Computed values

Formula & Space group & experiment & Functional & Result \\
\hline
AlInO3 & R3c & - & HSE06@PBE & calculated band gap 3.80 eV \\
HfSi₅N₈ & R3̄m & - & PBEsol & density 5.575 g/cm³; mean distance to the nearest neighbour 1.843 Å; lattice constant a 5.634 Å; lattice constant c 14.01 Å; mean distance from the Hf site to its 6 nearest neighbours 2.078 Å \\
zirconium disulphide & Fm3̄m & ZrS2 (C6, P-3m1): band gap 1.68 eV (indirect) & rSCAN & calculated band gap 0.15 eV \\
β-trimagnesium diarsenide & - & Mg3As2 (Pn-3m): volume 22.70 Å³/atom (diffraction) & SevenNet-0 (machine-learned potential) & volume 21.7 Å³/atom \\